First-principles data

UB12H12 (space group P31c, No. 159)
functional: HSE06 hybrid DFT
calculated direct gap Eg^dir: 1.57 eV

c-boron nitride
functional: HSE06 hybrid DFT
calculated direct gap Eg^dir: 10.59 eV
calculated band gap including spin-orbit coupling: 5.79 eV
measured: band gap = 6.2 eV (zinc blende, soft x-ray emission spectroscopy); BN (hexagonal (h-BN), P63/mmc): smallest direct gap = 6.4 eV (film, 300 K, photocurrent spectroscopy)